compound, symmetry, system, functional, remark, result, expt.
RhZr, Pm-3m, on the lattice of CuZr, PBE, -, mean NN distance 2.831 angstrom; mean distance between the rhodium site and the 8 closest atoms 2.831 angstrom, -
β-beryllium oxide, -, "+2% (001) biaxial strain, out-of-plane dimension fixed", r2SCAN, -, strain energy per atom 8.268 meV per atom; average in-plane stress (tensile positive) 9.058 GPa, -
AgNiCu2Al4, Pmmm, -, PET-OMat-S (machine-learned potential), -, lowest ω_opt(Γ) (< 0 if imaginary) 36.54 cm⁻¹, -
K2PdC2, P-3m1, under uniaxial strain of +2.4% in the [0001] direction, LDA, -, calculated energy gap 1.48 eV, "K2PdC2 (P-3m1): optical gap = 2.55 eV (at the absorption edge's inflection point, at an unstated temperature, by diffuse reflectance, on a powder)"
Mn4Ni3Pd, Im-3m, -, WC, doubtful: it includes the strain energy of another functional's geometry, heat of formation 0.02 eV/atom, -
cadmium phosphide (Cd3P2), Pn-3m, -, PBEsol, -, heat of formation 0.21 eV/atom, Cd3P2 (P42/nmc): formation enthalpy = -113 kJ/mol (298 K)
LiCo4PBi2, P4/mmm, -, WC, -, magnetization M 0.17 μ_B/atom, -
FeNiO3, R-3, -, PET-OMat-S (machine-learned potential), -, cell volume per atom 10.2 Å^3/atom, -
HfVS4, -, "isolated sheet, +0.8% in-plane uniaxial strain perpendicular to the shortest lattice vector", PBE, -, density of states N(E) averaged over approximately E_F ± 0.2 eV 0.486 states/eV per atom; spin polarisation near the Fermi level 95.86 %; largest local magnetic moment (spin contribution) 1.038 Bohr magnetons; strain energy per atom 0.397 meV per atom; uniaxial stress as force per unit width (positive for tension) 0.561 N/m, -
germanium diiodide (GeI2), -, isolated sheet, PET-OMAD-S (machine-learned potential), without LO-TO splitting, highest optical phonon frequency at Γ 180 cm⁻¹, -
zinc hexafluorostannate (ZnSnF6), Pm, (100) in-plane biaxial strain of -3%, PET-OMAD-S (machine-learned potential), -, cell volume per atom 12.4 Å^3/atom, unstrained ZnSnF6 (R-3): volume = 13.55 Å³/atom (diffraction)
GaAlN2, P3m1, -, PBE0, -, calculated smallest valence-to-conduction band gap at the same k-point 5.124 eV, -
SiZr2GeO8, Pmm2, at 0.5 GPa, SevenNet-l3i5+D3(BJ) (machine-learned potential), -, cell volume per atom 10.5 Å^3/atom, -
19H-silicon carbide, -, (10-10) in-plane biaxial strain of +1%, r2SCAN, -, strain energy per atom 3.593 meV per atom; average in-plane stress (tensile positive) 5.582 GPa, -
Cu2Sb, P4/nmm, +1.5% biaxial strain in the (001) plane, PBE, -, lattice constant a 4.093 angstrom; length of lattice vector c 6.062 angstrom; crystal density 8.138 g cm⁻³; mean NN distance 2.614 angstrom; minimum first-shell distance around Sb 2.660 angstrom; longest Sb bond length in the first coordination shell 2.903 angstrom, "unstrained Cu2Sb (Cu2Sb type, P4/nmm): a = 3.99, c = 6.09 Å; unstrained Cu2Sb (cuprostibite, P4/nmm): density = 8.42 g/cm³ (calculated from cell, natural mineral, X-ray)"
HfTi3Si4, Pmm2, -, PET-OMAD-S (machine-learned potential), -, heat of formation -0.58 eV/atom, -